ordered CaMg₀.₅Cd₁.₅Ag₂ in P4̄m2 / r²SCAN / volume per atom 23.2 Å³ per atom
Ag2 Al4 Pt1 Ru1 in P4mm / GGA-PBEsol / elastic constant C33 180.2 GPa / elastic constant C44 76.15 GPa / Poisson's ratio ν_H in the Hill approximation 0.324 / polycrystalline P-wave velocity 5.085 km/s / v_t (polycrystal) 2.597 km/s / elastic Debye temperature θ_D 353.2 K
Ag1 Au6 Ti1 in C2/m / PBEsol+DMFT / largest long-lived d-shell local moment in the paramagnetic state 0.337 Bohr magnetons / maximum short-time (τ = 0) d-shell moment 1.685 Bohr magnetons / quasiparticle mass renormalisation 1.187
As1 Ga2 O7 P1 Sr1 in R3 / GGA-PBEsol / volume per atom 15.9 Å³ per atom
C₁₀H₂₂MnN₄O₁₆P₄ in P1̄, at 2.5 GPa / r2SCAN+rVV10 / volume per atom 8.4 Å³ per atom; vs observed: C10H22MnN4O16P4 (P-1) at ambient pressure: volume 9.59 Å³/atom (291 K, diffraction)
Al6 Co5 Mn1 in Cmmm / PBEsol+DMFT / largest long-lived d-shell local moment in the paramagnetic state 1.409 Bohr magnetons / maximum short-time (τ = 0) d-shell moment 2.201 Bohr magnetons / quasiparticle mass renormalisation 2.104
orthorhombic tridymite (SiO₂) in C222₁ / r²SCAN / electron effective mass m* 0.56 mₑ; vs observed: SiO2 (amorphous): electron mass 0.5 m_e (film, tunnelling effective mass, thermally grown thin oxide, Fowler-Nordheim tunnelling)
Fe4 Mn1 V1 in F4̄3m, on the lattice of VMoFe4 / GGA-PBEsol (remark: doubtful) / elastic constant C44 121.0 GPa / highest spin magnetic moment among all atomic sites 3.177 Bohr magnetons / Poisson's ratio ν_H in the Hill approximation 0.256 / polycrystalline P-wave velocity 6.266 km/s / v_t (polycrystal) 3.586 km/s / elastic Debye temperature θ_D 525.9 K